Formation energy: calculated and measured

PCl5 (P4/n)
- calculated, r²SCAN+rVV10: -0.817 eV/atom
- calculated, r²SCAN+D4: -0.795 eV/atom
- calculated, HSE06+D3: -0.754 eV/atom
- experiment: -443.5 kJ/mol, or -0.7661 eV/atom (formation enthalpy, 298 K)
- experiment: -445.5 kJ/mol, or -0.7695 eV/atom (formation enthalpy)

alpha-ADN ((NH4)(N3O4))
- calculated, r²SCAN+rVV10: -0.299 eV/atom
- experiment: -151 kJ/mol, or -0.1304 eV/atom (formation enthalpy, solid, 298 K)

orthorhombic BaCl2 (Pnma)
- calculated, PBE: -2.601 eV/atom
- calculated, r²SCAN: -2.948 eV/atom
- calculated, PBE+D3(BJ): -2.797 eV/atom
- calculated, PET-OMAD-S+D3(BJ) (machine-learned potential): -2.746 eV/atom
- calculated, PBEsol: -2.634 eV/atom
- experiment: -860.1 kJ/mol, or -2.971 eV/atom (formation enthalpy, 298.15 K)

MnCl2·H2O (Pnma)
- calculated, r²SCAN+rVV10: -1.387 eV/atom
- calculated, r²SCAN: -1.358 eV/atom
- calculated, HSE06: -1.357 eV/atom
- calculated, PBEsol: -1.089 eV/atom
- calculated, r²SCAN+U+rVV10: -1.381 eV/atom
- experiment: -789.6 kJ/mol for MnH2Cl2O, or -1.364 eV/atom (formation enthalpy, 298 K, quoted from the National Bureau of Standards tables)
- experiment: -786.7 kJ/mol for MnH2Cl2O, or -1.359 eV/atom (formation enthalpy, 298 K, tensimetry)

H3PO4 (P21/c)
- calculated, HSE06: -1.6 eV/atom
- calculated, PBE0: -1.599 eV/atom
- calculated, r²SCAN: -1.61 eV/atom
- calculated, LDA: -1.838 eV/atom
- calculated, PBE: -1.529 eV/atom
- experiment: -1279 kJ/mol, or -1.657 eV/atom (formation enthalpy, monoclinic)
- experiment: -306.2 kcal/mol, or -1.66 eV/atom (formation enthalpy, relative to white phosphorus)
- experiment: -1284.4 kJ/mol, or -1.664 eV/atom (formation enthalpy, 298 K)

As4S4 (C2/c)
- calculated, r²SCAN: -0.165 eV/atom
- calculated, r²SCAN+D3(BJ): -0.205 eV/atom
- calculated, r²SCAN+rVV10: -0.159 eV/atom
- calculated, SCAN+rVV10: -0.211 eV/atom
- calculated, rev-vdW-DF2: -0.186 eV/atom
- experiment: -33.6 kJ/mol for AsS, or -0.174 eV per atom (formation enthalpy, at 298 K, by fluorine bomb calorimetry)
- experiment: -134.7 kJ/mol, or -0.1745 eV/atom (formation enthalpy, 298.15 K, fluorine bomb calorimetry)
- experiment: -31 kJ/mol for AsS, or -0.161 eV/atom (formation enthalpy, β, 298.15 K)

K2TaCl6 (Fm-3m)
- calculated, LDA: -1.803 eV/atom
- calculated, PBE: -1.652 eV/atom
- calculated, r²SCAN+rVV10: -1.952 eV/atom
- calculated, r²SCAN: -1.844 eV/atom
- calculated, PBEsol: -1.665 eV/atom
- experiment: -1684 kJ/mol, or -1.939 eV/atom (formation enthalpy, powder, 298.15 K, National Bureau of Standards evaluation of thermochemical measurements)

MnCl2·2H2O (C2/m)
- calculated, r²SCAN+U+rVV10: -1.289 eV/atom
- calculated, r²SCAN+rVV10: -1.287 eV/atom
- calculated, PBE: -1.048 eV/atom
- experiment: -1092 kJ/mol for MnCl2(H2O)2, or -1.2575 eV/atom (formation enthalpy, monoclinic)
- experiment: -261 kcal/mol for MnCl2(H2O)2, or -1.258 eV/atom (formation enthalpy, 298 K)